First-principles data

KBiO2 (potassium bismuth oxide) (space group C2/c, No. 15) by r2SCAN -> mean atomic volume 19 Å³ per atom; vs measured: volume 18.92 Å³/atom (diffraction)